Simulation summary

hexagonal Y5Pd3 (P63/mcm) was studied in r2SCAN, where its mean atomic volume equals 24.4 Å^3/atom.
cubic LiZnN (lithium zinc nitride) (F-43m) was studied in r2SCAN, where its mean atomic volume equals 9.6 Å^3/atom. Experiment gives it a volume of 9.67 Å³/atom (diffraction).
Within r2SCAN, Li4BaAl6O12 (I-43m) is found to have a mean atomic volume of 13.4 Å^3/atom.
Within r2SCAN, monoclinic La7O6(O2)5 (C2/m) is found to have a mean atomic volume of 14.9 Å^3/atom.